Relaxed structures from a DFT study of Er on Ga's site in Ga2O3 (R-3c)

They can include metastable forms and reference structures, such as a clean host or a free molecule. Learned potentials proposed many of the starting structures, and made any amorphous part.

A periodic cell (ErGa31O48), relaxed in r2SCAN with forces of up to 0.30 eV/Å left:
80
Lattice="-4.9855 -8.6352 0 -9.971 0 0 -4.9855 -2.8784 -8.9624" pbc="T T T"
Ga -14.958 -8.634 -8.666
Ga -9.975 -8.568 -8.7
Ga -7.536 -4.351 -8.699
Ga -12.407 -4.346 -8.7
O -8.874 -9.867 -7.88
O -9.2 -7.031 -7.853
O -11.464 -5.787 -7.855
O -14.08 -4.652 -7.879
O -9.253 -4.445 -7.852
O -6.962 -2.746 -7.88
O -14.025 -10.053 -7.826
O -11.697 -8.778 -7.837
O -16.655 -8.728 -7.826
O -14.195 -7.116 -7.826
O -6.49 -5.738 -7.837
O -11.728 -2.746 -7.837
Er -4.986 -2.883 -7.178
Ga -12.457 -7.204 -7.016
Ga -7.476 -7.182 -7.015
Ga -9.984 -2.877 -7.015
Ga -12.52 -10.06 -6.407
Ga -17.414 -10.033 -6.409
Ga -14.941 -5.81 -6.408
Ga -9.973 -5.755 -6.428
O -15.7 -10.203 -5.584
O -13.232 -8.495 -5.583
O -8.238 -8.491 -5.586
O -15.944 -7.209 -5.583
O -10.952 -7.194 -5.602
O -13.206 -5.894 -5.586
O -8.236 -5.885 -5.602
O -10.732 -4.19 -5.603
O -8.473 -2.887 -5.585
O -10.795 -10.172 -5.543
O -5.738 -4.261 -5.542
O -13.386 -2.836 -5.542
Ga -14.959 -8.635 -4.759
Ga -9.985 -8.63 -4.772
Ga -12.458 -4.309 -4.77
Ga -7.478 -4.329 -4.77
Ga -12.465 -7.185 -4.18
Ga -7.489 -7.198 -4.18
Ga -9.965 -2.884 -4.18
Ga -4.986 -2.876 -4.199
O -6.498 -8.633 -3.351
O -9.226 -7.317 -3.365
O -11.701 -5.617 -3.365
O -8.99 -4.328 -3.365
O -3.998 -4.306 -3.364
O -6.717 -3.018 -3.364
O -9.218 -1.306 -3.351
O -4.244 -1.304 -3.364
O -11.505 -8.62 -3.335
O -14.202 -7.323 -3.35
O -6.725 -5.649 -3.334
O -11.687 -2.994 -3.335
Ga -9.973 -5.754 -2.536
Ga -4.974 -5.75 -2.546
Ga -7.482 -1.452 -2.547
Ga -2.504 -1.428 -2.545
Ga -14.958 -8.634 -1.951
Ga -9.989 -8.628 -1.962
Ga -12.453 -4.305 -1.961
Ga -7.477 -4.335 -1.961
O -8.261 -8.769 -1.162
O -13.436 -5.733 -1.161
O -8.222 -2.77 -1.163
O -13.238 -8.759 -1.079
O -10.73 -7.062 -1.123
O -5.739 -7.087 -1.078
O -8.464 -5.76 -1.122
O -10.725 -4.45 -1.124
O -5.738 -4.444 -1.133
O -3.256 -2.747 -1.131
O -10.938 -1.425 -1.078
O -5.967 -1.444 -1.131
Ga -12.453 -7.157 -0.304
Ga -7.519 -7.205 -0.305
Ga -9.946 -2.908 -0.303
Ga -4.987 -2.878 -0.304

A periodic cell (ErGa31O48, charge +2), relaxed in r2SCAN with forces of up to 0.19 eV/Å left:
80
Lattice="-4.9855 -8.6352 0 -9.971 0 0 -4.9855 -2.8784 -8.9624" pbc="T T T"
Ga -14.946 -8.566 -8.66
Ga -9.971 -8.565 -8.7
Ga -7.569 -4.351 -8.722
Ga -12.255 -4.266 -8.694
O -8.851 -9.9 -7.902
O -16.654 -8.637 -7.886
O -9.17 -7.029 -7.873
O -11.45 -5.79 -7.862
O -9.26 -4.461 -7.862
O -7.136 -2.735 -7.878
O -11.583 -2.644 -7.941
O -14.047 -9.964 -7.805
O -11.689 -8.78 -7.816
O -14.193 -6.919 -7.812
O -6.389 -5.627 -7.802
Er -5.178 -2.805 -7.318
O -13.551 -4.218 -7.168
Ga -12.443 -7.196 -6.999
Ga -7.456 -7.131 -7.013
Ga -9.928 -2.865 -7.021
Ga -17.343 -9.975 -6.583
Ga -12.557 -10.041 -6.389
Ga -9.969 -5.776 -6.441
Ga -14.951 -5.817 -6.256
O -13.279 -3.25 -6.04
O -15.746 -10.222 -5.589
O -10.763 -10.231 -5.586
O -8.221 -8.55 -5.619
O -13.259 -8.51 -5.569
O -15.962 -7.234 -5.564
O -10.945 -7.221 -5.606
O -8.233 -5.91 -5.61
O -10.713 -4.221 -5.599
O -8.494 -2.881 -5.568
O -13.212 -5.988 -5.504
O -5.77 -4.221 -5.541
Ga -9.964 -8.66 -4.815
Ga -7.534 -4.352 -4.752
Ga -14.983 -8.67 -4.739
Ga -12.393 -4.444 -4.725
Ga -12.475 -7.25 -4.156
Ga -7.494 -7.227 -4.174
Ga -9.987 -2.898 -4.189
Ga -5.136 -2.927 -4.144
O -4.24 -1.39 -3.483
O -9.23 -7.356 -3.388
O -4.016 -4.301 -3.426
O -11.737 -3.007 -3.388
O -11.503 -8.671 -3.348
O -6.508 -8.658 -3.331
O -14.221 -7.348 -3.316
O -11.714 -5.662 -3.337
O -6.748 -5.656 -3.333
O -9.017 -4.328 -3.333
O -6.814 -3.025 -3.321
O -9.257 -1.33 -3.32
Ga -5 -5.756 -2.552
Ga -2.555 -1.437 -2.596
Ga -9.969 -5.788 -2.547
Ga -7.527 -1.437 -2.516
Ga -10.002 -8.625 -1.989
Ga -12.479 -4.317 -1.977
Ga -14.971 -8.618 -1.944
Ga -7.5 -4.306 -1.922
O -8.272 -8.786 -1.209
O -10.713 -7.045 -1.165
O -13.466 -5.73 -1.184
O -3.229 -2.742 -1.151
O -5.939 -1.468 -1.176
O -8.483 -5.72 -1.097
O -10.754 -4.452 -1.143
O -5.744 -4.445 -1.148
O -13.239 -8.77 -1.038
O -5.76 -7.106 -1.025
O -8.245 -2.705 -1.026
O -10.87 -1.37 -0.942
Ga -12.433 -7.129 -0.376
Ga -10.01 -2.953 -0.368
Ga -7.567 -7.193 -0.314
Ga -4.974 -2.899 -0.314

A periodic cell (ErGa31O48, charge +1, atomic moments summing to 0.9 μB), relaxed in r2SCAN with forces of up to 0.24 eV/Å left:
80
Lattice="-4.9855 -8.6352 0 -9.971 0 0 -4.9855 -2.8784 -8.9624" pbc="T T T"
Ga -14.956 -8.635 -8.688
Ga -9.981 -8.555 -8.703
Ga -12.406 -4.35 -8.699
Ga -7.54 -4.355 -8.702
O -8.866 -9.855 -7.883
O -9.2 -7.03 -7.854
O -11.463 -5.787 -7.856
O -14.082 -4.653 -7.875
O -9.252 -4.446 -7.853
O -6.967 -2.739 -7.879
O -14.027 -10.057 -7.823
O -11.7 -8.778 -7.837
O -16.655 -8.732 -7.821
O -14.201 -7.122 -7.823
O -6.49 -5.736 -7.836
O -11.732 -2.744 -7.834
Er -4.979 -2.88 -7.173
Ga -12.456 -7.2 -7.019
Ga -7.481 -7.172 -7.012
Ga -9.987 -2.889 -7.011
Ga -12.519 -10.054 -6.396
Ga -17.4 -10.035 -6.394
Ga -14.942 -5.815 -6.411
Ga -9.974 -5.755 -6.428
O -15.691 -10.203 -5.583
O -13.235 -8.491 -5.586
O -8.237 -8.493 -5.59
O -15.947 -7.21 -5.585
O -10.954 -7.196 -5.603
O -13.208 -5.897 -5.587
O -8.237 -5.886 -5.6
O -10.732 -4.191 -5.601
O -8.47 -2.887 -5.59
O -10.791 -10.176 -5.543
O -5.736 -4.26 -5.541
O -13.386 -2.835 -5.54
Ga -14.959 -8.635 -4.755
Ga -9.982 -8.627 -4.769
Ga -12.455 -4.316 -4.771
Ga -7.484 -4.328 -4.767
Ga -12.466 -7.186 -4.178
Ga -7.488 -7.197 -4.177
Ga -9.964 -2.885 -4.178
Ga -4.989 -2.874 -4.181
O -9.226 -7.32 -3.366
O -11.703 -5.618 -3.363
O -8.989 -4.327 -3.364
O -3.996 -4.307 -3.369
O -6.721 -3.019 -3.365
O -9.217 -1.307 -3.352
O -4.24 -1.302 -3.365
O -11.505 -8.622 -3.34
O -6.497 -8.633 -3.349
O -14.203 -7.325 -3.349
O -6.721 -5.648 -3.335
O -11.688 -2.993 -3.336
Ga -4.971 -5.749 -2.55
Ga -9.971 -5.756 -2.545
Ga -7.482 -1.454 -2.546
Ga -2.503 -1.427 -2.543
Ga -14.956 -8.64 -1.954
Ga -9.988 -8.629 -1.961
Ga -12.457 -4.302 -1.959
Ga -7.476 -4.331 -1.96
O -8.26 -8.765 -1.159
O -13.436 -5.737 -1.161
O -8.225 -2.77 -1.158
O -13.242 -8.764 -1.077
O -10.73 -7.061 -1.125
O -5.736 -7.089 -1.073
O -8.464 -5.759 -1.124
O -10.725 -4.449 -1.125
O -5.735 -4.444 -1.136
O -3.257 -2.745 -1.134
O -10.94 -1.422 -1.075
O -5.969 -1.441 -1.133
Ga -12.451 -7.171 -0.32
Ga -7.516 -7.199 -0.315
Ga -9.952 -2.903 -0.307
Ga -4.987 -2.874 -0.307

A periodic cell (ErGa75O114), relaxed in r2SCAN with forces of up to 0.13 eV/Å left:
190
Lattice="7.4783 10.0743 4.4812 12.4638 -1.4392 -4.4812 -4.9855 11.5135 -4.4812" pbc="T T T"
O 8.346 8.303 -7.877
O 5.509 10.209 -7.877
O 8.578 11.711 -7.877
Er 7.478 10.072 -7.17
Ga 7.489 7.141 -6.403
Ga 4.932 11.531 -6.403
Ga 10.011 11.549 -6.403
O 9.217 4.44 -5.595
O 6.489 5.733 -5.594
O 11.483 5.761 -5.604
O 4.225 7.06 -5.6
O 9.227 7.059 -5.59
O 1.74 8.76 -5.604
O 11.713 8.764 -5.6
O 3.992 10.065 -5.589
O 1.729 11.384 -5.594
O 11.731 11.388 -5.595
O 4.213 13.1 -5.595
O 9.213 13.096 -5.59
O 6.494 14.397 -5.6
O 11.487 14.397 -5.594
O 9.209 15.699 -5.604
O 6.725 8.698 -5.538
O 9.044 10.11 -5.537
O 6.663 11.412 -5.538
Ga 7.482 4.309 -4.77
Ga 12.466 4.342 -4.778
Ga 0.02 8.619 -4.778
Ga 4.983 8.621 -4.758
Ga 9.983 8.639 -4.758
Ga 2.483 12.953 -4.77
Ga 7.467 12.961 -4.758
Ga 12.468 12.96 -4.77
Ga 9.947 17.259 -4.778
Ga 12.46 1.508 -4.215
Ga 4.983 5.751 -4.183
Ga 9.969 5.758 -4.183
Ga -2.431 10.042 -4.215
Ga 2.494 10.074 -4.183
Ga 7.478 10.074 -4.178
Ga 12.468 10.075 -4.183
Ga 4.981 14.396 -4.183
Ga 9.97 14.389 -4.183
Ga 12.404 18.671 -4.215
O 10.735 1.303 -3.35
O 8.232 3.013 -3.358
O 13.227 3.047 -3.367
O 5.966 4.314 -3.358
O 10.949 4.319 -3.363
O 3.248 5.628 -3.36
O 8.232 5.63 -3.359
O 13.218 5.642 -3.361
O 0.769 7.319 -3.361
O 10.726 7.324 -3.354
O -1.482 8.608 -3.368
O 3.472 8.635 -3.354
O 13.442 8.634 -3.361
O 0.758 9.946 -3.363
O -1.746 11.639 -3.35
O 3.252 11.643 -3.359
O 13.221 11.645 -3.358
O 10.949 12.948 -3.36
O 0.985 12.951 -3.358
O 3.246 14.263 -3.358
O 8.235 14.262 -3.353
O 13.216 14.258 -3.358
O 5.742 15.96 -3.36
O 10.726 15.957 -3.363
O 8.446 17.261 -3.361
O 13.445 17.28 -3.351
O 10.688 18.566 -3.367
O 8.399 0.042 -3.34
O 5.728 7.31 -3.336
O 8.465 8.638 -3.346
O 5.741 9.937 -3.346
O 10.746 9.941 -3.336
O 8.227 11.646 -3.346
O 5.958 12.971 -3.336
O -1.671 14.292 -3.34
O 15.704 15.888 -3.34
Ga 4.979 2.886 -2.529
Ga 9.971 2.88 -2.535
Ga 14.962 2.886 -2.538
Ga -2.49 7.186 -2.538
Ga 2.498 7.197 -2.53
Ga 7.476 7.199 -2.534
Ga 12.459 7.199 -2.531
Ga 0.001 11.512 -2.535
Ga 4.989 11.513 -2.534
Ga 9.968 11.51 -2.534
Ga 14.951 11.504 -2.529
Ga 2.502 15.831 -2.529
Ga 7.476 15.825 -2.53
Ga 12.461 15.83 -2.535
Ga 9.96 20.15 -2.537
Ga 2.499 4.331 -1.954
Ga 14.94 8.633 -1.955
Ga 4.994 17.256 -1.954
Ga 4.984 0.004 -1.944
Ga 7.479 4.323 -1.944
Ga 12.459 4.321 -1.95
Ga 0.005 8.635 -1.95
Ga 4.986 8.634 -1.937
Ga 9.97 8.636 -1.936
Ga 2.496 12.947 -1.945
Ga 17.445 12.949 -1.944
Ga 7.477 12.951 -1.937
Ga 12.457 12.951 -1.945
Ga 0.004 17.268 -1.944
Ga 9.968 17.264 -1.95
O 1.518 2.902 -1.154
O 16.669 8.498 -1.154
O 4.247 18.821 -1.154
O 4.238 1.574 -1.114
O 6.5 2.883 -1.118
O -0.754 4.201 -1.124
O 4.234 4.197 -1.121
O 9.215 4.192 -1.12
O 1.739 5.894 -1.121
O 6.723 5.888 -1.115
O 11.705 5.884 -1.122
O 16.679 5.881 -1.124
O 4.005 7.198 -1.112
O 8.988 7.196 -1.115
O 13.967 7.193 -1.121
O 1.736 8.507 -1.122
O 6.722 8.505 -1.111
O 11.704 8.503 -1.113
O 4.231 10.204 -1.115
O 9.214 10.203 -1.111
O 14.189 10.202 -1.121
O 1.515 11.51 -1.12
O 6.497 11.513 -1.111
O 11.48 11.513 -1.115
O 16.458 11.518 -1.114
O 4.23 12.82 -1.115
O 9.215 12.82 -1.115
O 14.194 12.822 -1.118
O 1.739 14.516 -1.118
O 6.724 14.519 -1.112
O 11.703 14.518 -1.12
O 4.01 15.821 -1.121
O 8.992 15.829 -1.122
O 1.738 17.129 -1.114
O 6.728 17.133 -1.121
O 6.508 20.138 -1.124
Ga 2.513 1.48 -0.296
Ga 4.987 5.763 -0.291
Ga 9.972 5.758 -0.296
Ga 2.493 10.072 -0.296
Ga 7.478 10.074 -0.295
Ga 12.456 10.072 -0.292
Ga 17.402 10.07 -0.297
Ga 4.99 14.387 -0.291
Ga 9.968 14.391 -0.296
Ga 2.518 18.671 -0.296
Ga 5.013 2.894 0.299
Ga 2.491 7.198 0.297
Ga 7.478 7.193 0.298
Ga 12.462 7.193 0.297
Ga 4.982 11.514 0.298
Ga 9.972 11.515 0.298
Ga 14.927 11.529 0.299
Ga 2.492 15.798 0.298
Ga 7.48 15.831 0.297
O 5.757 4.463 1.124
O 3.479 5.764 1.124
O 8.461 5.753 1.117
O 5.746 7.076 1.134
O 10.73 7.063 1.113
O 3.244 8.763 1.113
O 8.232 8.765 1.127
O 13.209 8.766 1.124
O 5.967 10.075 1.127
O 10.94 10.072 1.134
O 3.245 11.383 1.118
O 8.234 11.382 1.127
O 13.197 11.39 1.123
O 5.747 13.073 1.134
O 10.728 13.086 1.118
O 3.478 14.369 1.123
O 8.459 14.395 1.113
O 5.745 15.692 1.124
Ga 4.978 8.642 1.941
Ga 9.968 8.625 1.942
Ga 7.487 12.955 1.942
Ga 7.478 10.074 2.524
O 6.511 8.642 3.397
O 9.201 9.952 3.397
O 6.721 11.626 3.397

A periodic cell (ErGa75O114, charge +2), relaxed in r2SCAN:
190
Lattice="7.4783 10.0743 4.4812 12.4638 -1.4392 -4.4812 -4.9855 11.5135 -4.4812" pbc="T T T"
O 5.361 10.208 -7.879
O 8.619 11.697 -7.91
Er 7.306 10.18 -7.302
O 8.888 8.757 -7.188
Ga 10.116 11.623 -6.592
Ga 4.882 11.548 -6.396
Ga 7.488 7.14 -6.263
O 9.18 9.696 -6.046
O 9.212 4.435 -5.599
O 6.488 5.723 -5.575
O 11.499 5.763 -5.6
O 4.241 7.062 -5.628
O 11.749 8.75 -5.599
O 1.759 8.764 -5.622
O 3.988 10.074 -5.581
O 1.738 11.398 -5.593
O 6.702 11.369 -5.577
O 11.719 11.39 -5.612
O 9.243 13.042 -5.627
O 4.225 13.111 -5.577
O 6.511 14.384 -5.598
O 11.491 14.397 -5.608
O 9.219 15.687 -5.609
O 9.234 6.98 -5.507
O 6.72 8.747 -5.548
Ga 7.485 4.293 -4.75
Ga 12.485 4.346 -4.784
Ga 0.058 8.612 -4.786
Ga 4.95 8.61 -4.76
Ga 7.499 12.939 -4.788
Ga 2.49 12.967 -4.76
Ga 12.48 12.966 -4.778
Ga 9.947 17.26 -4.788
Ga 10.07 8.515 -4.702
Ga 12.469 1.524 -4.232
Ga 4.983 5.744 -4.174
Ga 9.968 5.703 -4.152
Ga -2.265 10.139 -4.225
Ga 2.51 10.093 -4.189
Ga 12.472 10.082 -4.195
Ga 5.009 14.403 -4.174
Ga 9.99 14.388 -4.196
Ga 12.383 18.659 -4.23
Ga 7.365 10.03 -4.122
O 8.264 11.569 -3.462
O -1.574 11.751 -3.458
O 8.245 3.012 -3.354
O 13.235 3.048 -3.372
O 5.976 4.319 -3.358
O 10.961 4.293 -3.355
O 3.248 5.642 -3.379
O 13.22 5.637 -3.361
O 0.78 7.323 -3.374
O 5.742 7.319 -3.353
O -1.45 8.63 -3.368
O 3.476 8.636 -3.364
O 8.464 8.64 -3.4
O 13.438 8.643 -3.362
O 0.787 9.948 -3.367
O 10.705 9.935 -3.419
O 3.258 11.662 -3.353
O 13.218 11.659 -3.374
O 5.988 12.948 -3.353
O 1.022 12.996 -3.359
O 10.961 12.952 -3.372
O 8.248 14.236 -3.376
O 13.239 14.297 -3.357
O -1.656 14.364 -3.412
O 10.757 15.967 -3.384
O 8.451 17.254 -3.378
O 10.677 18.56 -3.377
O 8.367 0.068 -3.337
O 10.753 1.273 -3.333
O 8.231 5.621 -3.334
O 10.728 7.289 -3.315
O 5.686 9.946 -3.328
O 3.28 14.285 -3.342
O 5.744 15.971 -3.347
O 15.726 16.082 -3.329
O 13.552 17.371 -3.318
Ga 4.977 2.899 -2.561
Ga 14.966 2.92 -2.553
Ga 9.964 11.508 -2.561
Ga 9.958 20.153 -2.551
Ga 9.979 2.866 -2.524
Ga -2.457 7.211 -2.519
Ga 2.505 7.205 -2.541
Ga 7.478 7.195 -2.523
Ga 12.476 7.197 -2.518
Ga 0.083 11.527 -2.538
Ga 4.976 11.541 -2.51
Ga 14.95 11.521 -2.539
Ga 2.514 15.839 -2.531
Ga 7.483 15.821 -2.545
Ga 12.482 15.854 -2.529
Ga 5.014 0.026 -1.973
Ga 2.513 4.355 -1.987
Ga 0.031 8.634 -1.957
Ga 14.931 8.646 -1.964
Ga 12.453 12.959 -1.951
Ga -0.007 17.268 -1.978
Ga 9.972 17.263 -1.968
Ga 7.494 4.329 -1.931
Ga 12.458 4.322 -1.944
Ga 4.983 8.647 -1.928
Ga 9.967 8.638 -1.917
Ga 2.516 12.984 -1.939
Ga 7.465 12.971 -1.949
Ga 17.452 12.957 -1.942
Ga 5.004 17.301 -1.924
O 4.261 1.61 -1.17
O 1.518 2.925 -1.188
O 4.246 4.219 -1.154
O 16.678 8.491 -1.191
O 11.469 11.502 -1.151
O 9.201 12.81 -1.155
O 6.548 20.143 -1.156
O 6.518 2.894 -1.121
O -0.746 4.202 -1.126
O 9.228 4.198 -1.108
O 1.75 5.904 -1.132
O 6.733 5.904 -1.102
O 11.707 5.887 -1.107
O 16.712 5.893 -1.125
O 4.016 7.21 -1.117
O 8.988 7.208 -1.105
O 13.969 7.197 -1.128
O 1.754 8.516 -1.129
O 6.731 8.521 -1.12
O 11.7 8.511 -1.117
O 4.239 10.221 -1.1
O 9.206 10.204 -1.131
O 14.191 10.213 -1.138
O 1.527 11.536 -1.122
O 6.51 11.521 -1.122
O 16.461 11.525 -1.123
O 4.245 12.845 -1.105
O 14.191 12.826 -1.124
O 1.754 14.543 -1.111
O 6.719 14.534 -1.123
O 11.708 14.526 -1.13
O 8.995 15.828 -1.149
O 4.006 15.88 -1.079
O 1.714 17.123 -1.117
O 6.735 17.146 -1.121
O 4.24 18.895 -1.023
Ga 2.535 1.522 -0.389
Ga 2.471 18.627 -0.36
Ga 4.99 5.774 -0.313
Ga 9.974 5.761 -0.28
Ga 2.495 10.087 -0.3
Ga 7.479 10.086 -0.295
Ga 12.463 10.078 -0.31
Ga 17.378 10.075 -0.316
Ga 4.991 14.416 -0.286
Ga 9.966 14.389 -0.328
Ga 5.048 2.92 0.264
Ga 2.484 7.209 0.279
Ga 7.483 7.208 0.302
Ga 12.462 7.195 0.303
Ga 4.984 11.527 0.308
Ga 9.976 11.521 0.274
Ga 14.92 11.544 0.29
Ga 2.51 15.842 0.321
Ga 7.483 15.84 0.285
O 5.773 4.49 1.108
O 3.49 5.791 1.113
O 10.721 7.079 1.142
O 3.227 8.773 1.098
O 13.212 8.773 1.106
O 5.978 10.082 1.143
O 10.937 10.089 1.126
O 3.244 11.4 1.113
O 8.24 11.386 1.13
O 13.191 11.4 1.096
O 5.752 13.083 1.14
O 10.724 13.098 1.082
O 3.48 14.408 1.13
O 8.463 14.406 1.085
O 5.747 15.712 1.124
O 8.47 5.791 1.164
O 5.764 7.113 1.16
O 8.235 8.775 1.152
Ga 4.941 8.665 1.901
Ga 9.977 8.656 1.939
Ga 7.5 12.977 1.92
Ga 7.493 10.092 2.525
O 9.221 9.96 3.438
O 6.732 11.61 3.449
O 6.618 8.716 3.562

A periodic cell (ErGa31O48, charge +1, net moment 1 μB), relaxed in HSE06 with forces of up to 0.13 eV/Å left:
80
Lattice="-4.9855 -8.6352 0 -9.971 0 0 -4.9855 -2.8784 -8.9624" pbc="T T T"
Ga -14.98 -8.634 -8.659
Ga -9.97 -8.571 -8.686
Ga -12.388 -4.356 -8.714
Ga -7.542 -4.366 -8.699
O -11.463 -5.794 -7.854
O -14.061 -4.683 -7.913
O -9.259 -4.452 -7.856
O -6.982 -2.739 -7.89
O -14.074 -10.076 -7.847
O -8.898 -9.876 -7.847
O -11.689 -8.79 -7.798
O -16.668 -8.729 -7.815
O -14.193 -7.132 -7.822
O -9.202 -7.033 -7.847
O -6.484 -5.733 -7.825
O -11.759 -2.757 -7.826
Er -4.992 -2.94 -7.229
Ga -12.457 -7.195 -7.009
Ga -7.478 -7.178 -7.018
Ga -10.029 -2.905 -7.021
Ga -12.67 -10.05 -6.484
Ga -17.427 -10.022 -6.39
Ga -14.941 -5.84 -6.406
Ga -9.966 -5.761 -6.43
O -15.716 -10.207 -5.58
O -10.879 -10.07 -5.608
O -13.257 -8.491 -5.589
O -8.251 -8.487 -5.572
O -15.951 -7.209 -5.571
O -10.95 -7.188 -5.59
O -13.208 -5.893 -5.586
O -8.229 -5.881 -5.598
O -10.728 -4.198 -5.604
O -8.491 -2.89 -5.6
O -5.718 -4.249 -5.54
O -13.416 -2.845 -5.527
Ga -14.971 -8.641 -4.755
Ga -12.431 -4.325 -4.772
Ga -7.472 -4.312 -4.793
Ga -9.95 -8.547 -4.698
Ga -12.475 -7.182 -4.177
Ga -7.464 -7.176 -4.175
Ga -9.963 -2.88 -4.176
Ga -4.887 -2.951 -4.133
O -6.671 -2.922 -3.495
O -11.688 -5.621 -3.365
O -8.964 -4.32 -3.367
O -9.215 -1.306 -3.355
O -4.249 -1.309 -3.39
O -11.49 -8.611 -3.34
O -6.498 -8.627 -3.345
O -14.2 -7.329 -3.346
O -9.2 -7.304 -3.341
O -6.711 -5.615 -3.324
O -3.965 -4.354 -3.337
O -11.686 -2.999 -3.332
Ga -7.48 -1.444 -2.562
Ga -2.501 -1.428 -2.555
Ga -4.967 -5.777 -2.523
Ga -9.97 -5.748 -2.534
Ga -14.953 -8.646 -1.951
Ga -10 -8.626 -1.926
Ga -7.485 -4.37 -1.945
Ga -12.443 -4.317 -1.943
O -8.265 -8.789 -1.177
O -8.197 -2.783 -1.206
O -13.238 -8.766 -1.079
O -10.746 -7.063 -1.116
O -5.737 -7.092 -1.072
O -8.461 -5.78 -1.109
O -13.438 -5.739 -1.141
O -10.711 -4.449 -1.123
O -5.742 -4.445 -1.135
O -3.255 -2.752 -1.134
O -5.966 -1.454 -1.137
O -10.932 -1.426 -1.069
Ga -12.468 -7.165 -0.287
Ga -7.516 -7.235 -0.337
Ga -9.927 -2.909 -0.321
Ga -4.983 -2.887 -0.298

A periodic cell (ErGa31O48, charge +2), relaxed in DD-RSH-CAM with forces of up to 0.19 eV/Å left:
80
Lattice="-4.9855 -8.6352 0 -9.971 0 0 -4.9855 -2.8784 -8.9624" pbc="T T T"
Ga -14.935 -8.565 -8.659
Ga -9.973 -8.552 -8.71
Ga -12.244 -4.252 -8.69
Ga -7.553 -4.349 -8.741
O -8.823 -9.878 -7.927
O -16.63 -8.613 -7.869
O -9.17 -7.022 -7.876
O -11.437 -5.775 -7.852
O -9.242 -4.455 -7.865
O -7.128 -2.725 -7.904
O -11.57 -2.631 -7.937
O -14.047 -9.967 -7.807
O -11.684 -8.765 -7.809
O -14.187 -6.926 -7.803
O -6.399 -5.64 -7.794
Er -5.162 -2.784 -7.319
O -13.533 -4.199 -7.168
Ga -12.433 -7.185 -6.999
Ga -7.461 -7.116 -7.012
Ga -9.924 -2.87 -7.024
Ga -17.301 -9.931 -6.615
Ga -12.579 -10.028 -6.398
Ga -9.971 -5.773 -6.443
Ga -14.96 -5.838 -6.249
O -13.253 -3.301 -6.079
O -15.739 -10.218 -5.593
O -10.792 -10.227 -5.575
O -8.222 -8.553 -5.621
O -13.269 -8.516 -5.554
O -10.947 -7.224 -5.61
O -8.236 -5.915 -5.613
O -10.707 -4.229 -5.593
O -8.496 -2.884 -5.576
O -15.963 -7.236 -5.542
O -13.218 -5.998 -5.504
O -5.777 -4.233 -5.524
Ga -9.968 -8.666 -4.824
Ga -7.545 -4.365 -4.751
Ga -14.988 -8.682 -4.723
Ga -12.391 -4.457 -4.733
Ga -12.487 -7.261 -4.159
Ga -7.492 -7.231 -4.171
Ga -9.99 -2.904 -4.198
Ga -5.16 -2.941 -4.131
O -4.267 -1.398 -3.496
O -9.233 -7.362 -3.392
O -11.717 -5.657 -3.354
O -4.022 -4.301 -3.426
O -11.74 -3.004 -3.389
O -11.518 -8.669 -3.327
O -6.519 -8.674 -3.325
O -14.23 -7.361 -3.306
O -6.745 -5.663 -3.321
O -9.015 -4.341 -3.345
O -6.821 -3.03 -3.303
O -9.262 -1.336 -3.316
Ga -9.978 -5.788 -2.552
Ga -4.989 -5.757 -2.553
Ga -2.6 -1.439 -2.629
Ga -7.541 -1.442 -2.5
Ga -10.02 -8.612 -1.985
Ga -12.471 -4.305 -1.989
Ga -14.981 -8.631 -1.931
Ga -7.498 -4.312 -1.919
O -8.283 -8.788 -1.23
O -10.731 -7.034 -1.174
O -13.46 -5.714 -1.201
O -3.225 -2.733 -1.158
O -5.939 -1.46 -1.154
O -8.481 -5.729 -1.093
O -10.748 -4.446 -1.147
O -5.737 -4.442 -1.138
O -13.234 -8.773 -1.038
O -5.756 -7.109 -1.017
O -8.244 -2.718 -1.024
O -10.832 -1.361 -0.887
Ga -12.454 -7.129 -0.4
Ga -10.005 -2.959 -0.355
Ga -7.559 -7.201 -0.318
Ga -4.964 -2.89 -0.299
